DFT results

crystal	symmetry	theory	result	lab value
Ba2Cu2ThS5	C2/m	r2SCAN	electronic band gap at the r2SCAN level without SOC 1.10 eV	band gap 1.86 eV (single crystal, single-crystal optical measurement)
C14H14AgN5O2	P2/c	HSE06	theoretical band gap 2.5 eV	-
Sc3Pt	Pnma	r2SCAN	lightness (L*) 77; CIELAB a* 0.00; b* 9; CIELAB chroma 9	-
Ru2TaIn	P4/mmm	r2SCAN	ΔH_f -0.4 eV/atom	-
SrGaF5	P212121	r2SCAN	unsigned quadrupole coupling constant (QCC) of Ga 20.9 MHz; highest zero-field quadrupole resonance frequency of the Ga nuclei 10.5 MHz	-
Ba2LaAsO6	Fm-3m	r2SCAN	∂E_g/∂p 71.5 meV/GPa; theoretical band gap volume deformation potential -10.0 eV; theoretical logarithmic volume derivative of the minimum direct bandgap -10.1 eV; bulk modulus under hydrostatic loading 140 GPa	-
CaY2Te3	P-3m1	r2SCAN+rVV10	dip position in the reflection spectrum 510 nm; dip reflectivity R_dip 9 %	-
Ca2FePt3Ge4	P-4m2	r2SCAN	theoretical energy gap including spin-orbit interaction 0.00 eV	-